CaGaLuSi in Amm2, #38; PET-MAD-S 1.6 (machine-learned potential); average volume per atom 23 Å3/atom
GeSi₇ in P4̄m2, #115, -4.5% axial strain in the [001] direction; r²SCAN; average volume per atom 20 Å3/atom
alpha-SSn in Pnma, #62, under 3 GPa; vdW-DF3-opt1; average volume per atom 23 Å3/atom; vs lab value: SSn (Pnma) at ambient pressure: volume = 24.31 Å³/atom (diffraction)
CaNi₂P₂ in I4/mmm, #139; HSE06; average volume per atom 14 Å3/atom
CuNPdSr₂ in P4/mmm, #123; HSE12; average volume per atom 21 Å3/atom
B2 AlRu; LDA; average volume per atom 13 Å3/atom; vs lab value: volume = 13.39 Å³/atom (diffraction)
fluorite-type Al₂Pt, -1.2% axial strain in the [001] direction; PET-OMAD-S (machine-learned potential); average volume per atom 17 Å3/atom; vs lab value: unstrained Al2Pt (Fm-3m): volume = 17.20 Å³/atom (diffraction)
Cs₂Hg₃S₈Sn₂ in P1̄, #2; HSE06; average volume per atom 32 Å3/atom
InSb₂Sn in R3̄m, #166; AM05; average volume per atom 28 Å3/atom
Mo₄STe₇ in P3m1, #156, -2% axial strain in the [0001] direction; LDA; average volume per atom 22 Å3/atom
Ag₂Cu₃Ni in P3̄m1, #164; vdW-DF-cx; average volume per atom 13 Å3/atom
NbSnZr in I4/mmm, #139; r²SCAN; average volume per atom 21 Å3/atom